crystal & space group & case & functional & remark & result & experiment \\
\hline
N2 W1 Zn1 & P6$_3$/mmc & -0.75% (10-10) biaxial strain & MN12-SX & - & calculated band gap E$_g$ 1.03 eV & - \\
Bi3 Cs3 S1 Se5 & Cm & - & r2SCAN+D4 & - & conduction-band effective mass 0.21 mₑ & - \\
Mg1 Ni1 O2 & P4/mmm & - & PBEsol & - & total magnetic moment per atom 0.02 μ_B/atom & - \\
CdHg2ZnS4 & I-42m & - & PBEsol & - & directionally averaged hole effective mass (harmonic mean) 0.126 mₑ; Hill shear modulus 19.78 GPa; Hill-averaged Young's modulus 53.86 GPa; elastic stiffness constant C$_{11}$ 80.48 GPa; elastic stiffness constant C$_{12}$ 57.65 GPa & - \\
ZrTiAu2Al2 & C2/m & - & EAM (force field) & doubtful: it relaxed to a cell whose proportions differ from the given one's by over 8% & largest normal-mode wavenumber at the simulation cell's Brillouin-zone center 238.9 cm^-1 & - \\
As1 Mg2 Pd3 & R-3m & - & r2SCAN & - & crystallographic density D$_x$ 7.362 g cm⁻³; average nearest-neighbour interatomic distance 2.612 angstrom; a-axis lattice constant 5.473 angstrom; c-axis lattice parameter 11.55 angstrom; mean distance between the palladium site and the 12 closest atoms 2.839 angstrom & - \\
NiZnGa & P42/mmc & - & TM & - & mean atomic volume 14.5 Å³ per atom & - \\
ordered Si$_{0.3}$Ge$_{0.7}$ & R3m & -1% (0001) biaxial strain & r2SCAN & - & elastic strain energy 2.762 meV/atom; average in-plane stress (σ$_{xx}$ + σ$_{yy}$)/2 (tensile > 0) -2.055 GPa & - \\
Sc3Co6In2Ga & C2/m & - & PBEsol & - & minimum optical phonon frequency ω$_{min}$ at the Γ point (imaginary modes negative) 92.42 cm^-1 & - \\
Al1 As4 In4 P1 & Imm2 & - & LDA & - & mean atomic volume 25.9 Å³ per atom & - \\
Cs1 Cu1 O1 & Cmcm & - & MS-PBEl & - & mean atomic volume 27.8 Å³ per atom & volume 25.60 Å³/atom (diffraction) \\
Al1 C1 Nb1 Zr1 & P-6m2 & - & PBEsol & without LO-TO splitting & maximum zone-center phonon frequency (no LO-TO splitting) 616 cm^-1 & - \\
Cs1 K1 S1 Sb2 Se1 Te2 & P1 & - & HSE06 & - & crystallographic density D$_x$ 3.949 g cm⁻³; average nearest-neighbour interatomic distance 2.787 angstrom; a-axis lattice constant 6.956 angstrom; unit-cell parameter b 7.101 angstrom; c-axis lattice parameter 7.459 angstrom; mean nearest-neighbour (NN) distance of potassium for a coordination number of 5 3.512 angstrom & - \\
Ba3 F3 N1 & Pm-3m & - & PET-MAD-S 1.6 (machine-learned potential) & - & mean atomic volume 24.0 Å³ per atom & - \\
Al2 Ga1 In1 P4 & P-4m2 & - & r2SCANh & - & calculated band gap E$_g$ 2.35 eV & - \\
Hf3 N6 V2 Zr1 & P-6m2 & - & r2SCAN & - & crystallographic density D$_x$ 10.52 g cm⁻³; average nearest-neighbour interatomic distance 2.185 angstrom; a-axis lattice constant 3.035 angstrom; c-axis lattice parameter 16.08 angstrom; mean distance between the vanadium site and the 6 closest atoms 2.140 angstrom & - \\